{"compound": "EuAlGe", "space_group": "P-6m2", "method": "r²SCAN", "near-Fermi-level density of states (DOS, window half-width ≈ 0.2 eV) [states/eV per atom]": 0.919, "Fermi-surface average of vF [10⁵ m/s]": 2.479, "spin polarization ratio near the Fermi energy [%]": 58.10, "largest atomic spin magnetic moment [μ_B]": 6.858}
{"compound": "ZrTa5C6", "space_group": "P-3m1", "method": "GGA-PBEsol", "ΔEf [eV per atom]": -0.7}
{"compound": "La2NiLiSb4", "space_group": "P-4m2", "method": "PET-OMat-S (machine-learned potential)", "B0 [GPa]": 61}
{"compound": "K6CoGe2O8", "space_group": "P-1", "method": "PBE+U", "ΔEf [eV per atom]": -1.9}
{"compound": "PbSnO2", "space_group": "P4mm", "system": "uniaxial [001] strain of +1%", "method": "PBE+D3", "calculated minimum direct energy gap [eV]": 1.924}
{"compound": "Al4PSb3", "space_group": "P-4m2", "system": "+4.5% shear deformation between [001] and [110]", "method": "GGA-PBEsol", "calculated electronic band gap [eV]": 0.6}
{"compound": "Li2TaNbO6", "space_group": "P4/m", "method": "GGA-PBE", "average electron effective mass [m_e]": 0.46}
{"compound": "Sn3C2Ge", "space_group": "P3m1", "method": "LDA", "near-Fermi-level density of states (DOS, window half-width ≈ 0.2 eV) [states/eV per atom]": 0.150}
{"compound": "manganese thiochromite", "space_group": "C2/m", "system": "uniaxial [010] strain of +2.4%, laterally clamped", "method": "CHGNet 0.3.0 (machine-learned potential)", "E(ε) − E(0) [meV per atom]": 2.723, "uniaxial stress σ (positive in tension) [GPa]": 2.337}
{"compound": "alpha-tungsten", "method": "revPBE", "stiffness matrix element C44 [GPa]": 139.3, "isotropic Poisson ratio (VRH)": 0.294, "longitudinal acoustic velocity (polycrystalline average) [km/s]": 5.169, "speed of sound (shear waves, polycrystal) [km/s]": 2.792, "θD from the mean sound velocity [K]": 365.9, "experimental value": "C44 = 151.4 GPa (bcc, single crystal, 298 K), Poisson's ratio = 0.28 (bulk), longitudinal speed of sound = 5.216 km/s (298 K, quasi-isotropic), transverse speed of sound = 2890 m/s (298 K, annealed), Debye temperature = 310 K (bcc, mean value)"}
{"compound": "tin monoxide", "space_group": "Pmn21", "method": "PBE+D3(BJ)", "volume [Å³/atom]": 19, "experimental value": "SnO (P4/nmm): volume = 18.13 Å³/atom (296 K, diffraction)"}
{"compound": "Si4GeSn3", "space_group": "R3m", "method": "GFN1-xTB (tight binding)", "remark": "without LO-TO splitting", "highest-frequency Γ mode without LO–TO splitting [cm-1]": 382}
{"compound": "Li2AgSb", "space_group": "Fm-3m", "method": "r²SCAN", "near-Fermi-level density of states (DOS, window half-width ≈ 0.2 eV) [states/eV per atom]": 0.258, "Fermi-surface average of vF [10⁵ m/s]": 5.911}
{"compound": "Ga3Al2P2Sb3", "space_group": "Imm2", "method": "GGA-PBEsol", "crystal density [g/cm^3]": 4.587, "average distance from each atom to its closest neighbor [Å]": 2.456, "a [Å]": 4.135, "length of lattice vector b [Å]": 20.67, "lattice constant c [Å]": 5.848, "average P-site bond length (4 nearest neighbors) [Å]": 2.403}
{"compound": "Na2KS3", "space_group": "Amm2", "system": "uniaxial [100] strain of +2.25%, laterally clamped", "method": "GGA-PBE", "average distance from each atom to its closest neighbor [Å]": 2.568, "shortest bond length from S to its first coordination sphere [Å]": 2.142, "d_max from S to its first coordination shell [Å]": 2.155}
{"compound": "Nb3MoS8", "space_group": "Cm", "system": "+2.4% isotropic strain within the (100) plane", "method": "LDA", "near-Fermi-level density of states (DOS, window half-width ≈ 0.4 eV) [states/eV per atom]": 0.536}
{"compound": "BaPbZrNbO6", "space_group": "F-43m", "method": "GGA-PBEsol", "volume [Å³/atom]": 14}
{"compound": "Pb2SSe", "space_group": "R-3m", "method": "r²SCAN", "volume [Å³/atom]": 28}
{"compound": "Sr3TiRu2O9", "space_group": "Cmmm", "system": "uniaxial [100] strain of +2.25%, laterally clamped", "method": "GGA-PBE", "near-Fermi-level density of states (DOS, window half-width ≈ 0.4 eV) [states/eV per atom]": 0.354, "spin polarization ratio near the Fermi energy [%]": -21.46, "largest atomic spin magnetic moment [μ_B]": 1.235, "E(ε) − E(0) [meV per atom]": 5.222, "uniaxial stress σ (positive in tension) [GPa]": 6.121}
{"compound": "Li4SrN2", "space_group": "I41/amd", "system": "-1.5% isotropic strain within the (001) plane", "method": "GGA-PBEsol", "calculated electronic band gap [eV]": 1.0}
{"compound": "Ta2Co", "space_group": "I4/mcm", "method": "LDA", "near-Fermi-level density of states (DOS, window half-width ≈ 0.2 eV) [states/eV per atom]": 0.874}
{"compound": "Pb3Ta2O8", "space_group": "C2", "method": "r²SCAN", "volume [Å³/atom]": 15}
{"compound": "scandium aluminate", "space_group": "R3m", "method": "GGA-PBE", "softest optical mode frequency at q = 0 (negative if unstable) [cm-1]": 199.1, "one-third of the trace of the high-frequency dielectric tensor": 4.063, "mean long-wavelength refractive index": 2.016, "birefringence n∥ − n⊥ relative to the optic axis": -0.113}
{"compound": "Ga2TeSe", "system": "2D slab, biaxial in-plane strain ε = +1%", "method": "HSE", "remark": "doubtful", "conduction band minimum below the vacuum level [eV]": 4.2}
{"compound": "zirconium germanate", "space_group": "Cmmm", "method": "GGA-PBEsol", "calculated electronic band gap [eV]": 1.2}
{"compound": "SrBaZr2O6", "space_group": "Amm2", "method": "rigid-ion Morse (force field)", "remark": "doubtful", "volume [Å³/atom]": 15}
{"compound": "NaLiCu2Te2", "space_group": "P-3m1", "method": "LAK", "remark": "doubtful: it includes the strain energy of another functional's geometry", "ΔEf [eV per atom]": -0.5}
{"compound": "CaSrRu2O6", "space_group": "Amm2", "method": "MACE-MPA-0 (machine-learned potential)", "B0 [GPa]": 151}
{"compound": "CoBiSbTe4", "system": "sheet", "method": "GGA-PBE", "average distance from each atom to its closest neighbor [Å]": 2.864, "out-of-plane distance between the outermost atoms [Å]": 10.60, "a [Å]": 4.140, "average Co-site bond length (6 nearest neighbors) [Å]": 2.696}
{"compound": "Cd4S2SeTe", "space_group": "R3m", "system": "+2% isotropic strain within the (0001) plane", "method": "Stillinger-Weber (force field)", "E(ε) − E(0) [meV per atom]": 7.256, "average in-plane stress (σxx + σyy)/2 (tensile > 0) [GPa]": 2.041}
{"compound": "In3AgSn", "space_group": "Cm", "method": "GGA-PBEsol", "crystal density [g/cm^3]": 7.988, "average distance from each atom to its closest neighbor [Å]": 3.032, "a [Å]": 5.734, "length of lattice vector b [Å]": 3.371, "lattice constant c [Å]": 12.37, "conventional-cell β [deg]": 96.86}
{"compound": "tungstenite (tungsten disulfide)", "space_group": "P63/mmc", "method": "LDA", "volume [Å³/atom]": 17, "experimental value": "volume = 17.68 Å³/atom (diffraction)"}